Compound  Symmetry  System  Functional  Result  expt.
selenium (Se)  No. 152  -  PET-OMAD-S+D3(BJ) (machine-learned potential)  V/N 22.4 Å³/atom  volume 26.10 Å³/atom (diffraction)
CdS6Zn5  No. 156  under an applied pressure of 1.5 GPa  PBEsol+U  theoretical smallest direct gap 1.679 eV  -
HgMgTe3Zn  No. 8  -  r2SCAN  ΔE_f -0.59 eV per atom  -
AlAs2Ga2Sb  No. 156  uniaxially strained by -2% along [11-20]  PET-OMat-S+D3(BJ) (machine-learned potential)  V/N 24.7 Å³/atom  -